First-principles data

Crystal & Symmetry & Theory & Volume [Å³ per atom] & measured \\
\hline
Cd3HgSe4 & Pm & Stillinger-Weber (force field) & 27.8 & - \\
CN5Nb8 & C222 & DFT-LDA & 11.6 & - \\
CdPbSeTe & Cm & GGA-PBE & 29.3 & - \\
MgO2Zn & C2/m & MACE-MPA-0+D3(BJ) (machine-learned potential) & 9.6 & - \\
AsGa3NP & P3m1 & SevenNet-l3i5 (machine-learned potential) & 18.4 & - \\
antifluorite Li2Se & Fm-3m & PET-MAD-S 1.6 (machine-learned potential) & 17.9 & volume = 18.05 Å³/atom (diffraction) \\
Ca4Se3Te & Pm-3m & GGA-PBEsol & 26.9 & - \\
SSeZn2 & P3m1 & PET-OMat-S (machine-learned potential) & 21.9 & - \\
SiSn & F-43m & GGA-PBE & 28.0 & - \\
B3CLa2 & Amm2 & GGA-PBEsol & 17.8 & - \\
Ti6BSi2 & P-62m & GGA-PBE & 14.7 & volume = 14.86 Å³/atom (diffraction) \\
AsGa2P & Pmc2_1 & MACE-MPA-0 (machine-learned potential) & 22.3 & - \\
AlInO3 & P6_3/mmc & GGA-PBEsol & 10.9 & - \\
WC-type NNb & - & DFT-LDA & 10.5 & volume = 10.44 Å³/atom (diffraction) \\
N2NbTa & P-6m2 & PET-OMat-S (machine-learned potential) & 10.8 & - \\
Ta2O5 & Cmmm & SevenNet-l3i5 (machine-learned potential) & 14.2 & Ta2O5 (Pmmm): volume = 12.73 Å³/atom (diffraction) \\
Al2GaInO6 & R3 & GGA-PBE & 10.0 & - \\
Ge2PbS2Se2Sn & P1 & GGA-PBEsol & 23.8 & - \\
Al3Cu & Pm-3m & PET-OMAD-S (machine-learned potential) & 14.7 & - \\
Al3AsGa3Sb5 & Cm & PET-OMat-S (machine-learned potential) & 29.1 & - \\
B2 NiMn & Pm-3m & GGA-PBEsol & 11.9 & volume = 13.23 Å³/atom (diffraction) \\
PtTe4Ti & C2/m & optB88-vdW & 28.6 & - \\
FeTi2P2Cl2 & Cm & PET-OMat-S (machine-learned potential) & 19.3 & - \\
Co3NiSi4 & R3 & GGA-PBE & 11.0 & - \\